Calculated properties

We ran PET-OMat-S (machine-learned potential) on wurtzite AlP (P6₃mc) and found that its VRH shear modulus G is 46.34 GPa, its E_VRH is 117.2 GPa, its C11 is 150.8 GPa, its C12 is 59.40 GPa, its C13 is 39.01 GPa and its C33 is 171.6 GPa.
We ran DFT (PBE) on SbNiO₃ (R3) and found that its bulk modulus is 144 GPa.
We ran r2SCAN meta-GGA on La3Ti2AlO9 (P4/mmm) (-1% biaxial strain in the (100) plane) and found that its lattice constant c is 11.55 angstrom, its density is 6.519 g/cm^3, its average nearest-neighbor distance ⟨d_NN⟩ is 2.068 angstrom, its d_min(O–first shell) is 1.827 angstrom, its longest O–X distance (X = first-shell neighbor) is 2.004 angstrom and its strain perpendicular to the (100) plane is 0.689 %.
When RuSnAs₂ (R3m) (P = 1 GPa) is calculated with DFT (PBEsol), the cell parameter a is 4.021 angstrom, the lattice constant c is 20.00 angstrom, the density is 6.574 g/cm^3, the average nearest-neighbor distance ⟨d_NN⟩ is 2.426 angstrom, the d_min(As–first shell) is 2.352 angstrom and the longest As–X distance (X = first-shell neighbor) is 2.646 angstrom.
We ran GLLB-SC on α-AlNaO₂ (+2.4% (0001) biaxial strain, out-of-plane dimension fixed) (remark: doubtful) and found that its hole eff. mass (directional harmonic avg.) is 3.099 m0.
We ran PET-MAD-S 1.6 (machine-learned potential) on Sr6GeN2S (P4/mmm) and found that its C44 is 20.35 GPa.
We ran TPSS on B2 AgMg (Pm3̄m) (+3% isotropic strain within the (001) plane) and found that its average volume per atom is 18.7 Å^3/atom. Measurements on unstrained AgMg (Pm-3m) find a volume of 17.64 Å³/atom (diffraction).
When KTaO2S (P4mm) is calculated with PET-OMat-S (machine-learned potential), the average volume per atom is 18.9 Å^3/atom.
When FeCoPt2 (I-4m2) is calculated with EAM (force field), the lowest Γ-point phonon frequency excluding acoustic modes (imaginary reported as negative) is 125.1 cm^-1.
When ordered WS₁.₇₅Te₀.₂₅ (P3m1) is calculated with DFT-LDA (remark: doubtful: it includes the strain energy of another functional's geometry), the formation energy from the elements is -0.93 eV/atom.
We ran DFT (PBE) on NiPdPtFe (Pmmm) and found that its net magnetization is 1.18 Bohr magnetons per atom.
We ran PET-MAD-S 1.6 (machine-learned potential) on Re (P63/mmc) (+1% uniaxial strain along [0001]) and found that its strain energy is 2.162 meV per atom and its uniaxial tensile stress (negative in compression) is 4.721 GPa.
When Co₃PtGeSi₃ (Pm) (+1.2% isotropic strain within the (001) plane) is calculated with vdW-DF-cx, the density of states at the Fermi energy is 0.366 states/eV per atom.
When AlIn₂Cu₃O₆ (C2/m) (P = 12 GPa) is calculated with DFT (PBE), the effective mass of electrons is 0.51 m0.
When cubic PbCsF₃ ([111] axis strained uniaxially by -0.5%) is calculated with PBE+D3(BJ), the average volume per atom is 23.4 Å^3/atom. In the lab, unstrained PbCsF3 (Pm-3m) shows a volume of 22.12 Å³/atom (diffraction).
When Pb₄AuRh (I422) is calculated with SCAN, the density of states within about 0.2 eV of the Fermi energy is 0.528 states/eV per atom.
When ordered Sn₀.₅Si₀.₅O₂ (P4̄2₁m) is calculated with DFT (PBEsol), the elastic-constant Debye temperature T_D is 721.7 K.
When SnNiLaH₂ (P6₃/mmc) is calculated with DFT (PBE), the density of states within about 0.2 eV of the Fermi energy is 0.380 states/eV per atom.
When YScN2 (I41/amd) is calculated with DFT-LDA, the formation energy from the elements is -2.22 eV/atom.
When trigonal Te ([0001] axis strained uniaxially by +3.6%) is calculated with PBE+D3(BJ), the cell parameter a is 4.244 angstrom, the lattice constant c is 6.188 angstrom, the density is 6.586 g/cm^3, the average nearest-neighbor distance ⟨d_NN⟩ is 2.926 angstrom, the d_min(Te–first shell) is 2.926 angstrom and the longest Te–X distance (X = first-shell neighbor) is 2.926 angstrom. As measured, unstrained Te (hexagonal-rhombohedral, metallic, P3121) has a density of 6.24 g/cm³. As measured, unstrained Te (trigonal (A8), P3121) has a = 4.457, c = 5.927 Å.
When AlScLa₂O₆ (P6̄m2) is calculated with AM05, the effective mass of electrons is 1.02 m0.
When Co₃LiO₆ (C2/m) (+1% isotropic strain within the (001) plane) is calculated with vdW-DF-C09, the average volume per atom is 9.7 Å^3/atom.
We ran GW (G0W0@PBE) on rutile ZnF₂ (+2.4% isotropic strain within the (001) plane) and found that its calculated band gap E_g is 6.61 eV. When unstrained ZnF2 (P42/mnm) is measured, the band gap is 7.0 eV.
We ran PET-OMAD-S (machine-learned potential) on Ti4MoAl3 (Cm) and found that its formation energy from the elements is -0.24 eV/atom.